Calculated properties

CaO3Zr (P4mm) was studied in PBEsol, where its V/N equals 14.0 Å³/atom. Measurements on CaO3Zr (Pm-3m) find a volume of 12.99 Å³/atom (diffraction). Within vdW-DF, SrAl2TiO6 (R32) (at 6 GPa) is found to have a V/N of 10.3 Å³/atom. Within rev-vdW-DF2, BiO6Pb2Ta (Pmm2) is found to have a V/N of 17.0 Å³/atom. Co4Rh (I4/mmm) was studied in MACE-MPA-0 (machine-learned potential), where its V/N equals 11.7 Å³/atom. Within PBEsol+U, O6Pb2SnTi (Fm-3m) is found to have a V/N of 12.9 Å³/atom. Within LDA, NaCuClI (R3m) (at 2 GPa) is found to have a V/N of 22.9 Å³/atom. Within MACE-MPA-0 (machine-learned potential), Cu2O6SiSn (R3) is found to have a V/N of 10.9 Å³/atom. Within PBE, Mg2ScV (Pmmm) (spin-unpolarized) is found to have a V/N of 19.9 Å³/atom. Cu2GaInO4 (P-3m1) was studied in PBE, where its V/N equals 12.8 Å³/atom. InAlP2 (P-4m2) (-0.5% biaxial strain in the (001) plane) was studied in PET-OMAD-S (machine-learned potential), where its V/N equals 22.7 Å³/atom. Within PET-OMAD-S (machine-learned potential), Cu5PdSn6 (P-3m1) is found to have a V/N of 18.5 Å³/atom. Within r²SCAN, ordered Al0.25Ga0.75N (P3m1) is found to have a V/N of 11.1 Å³/atom.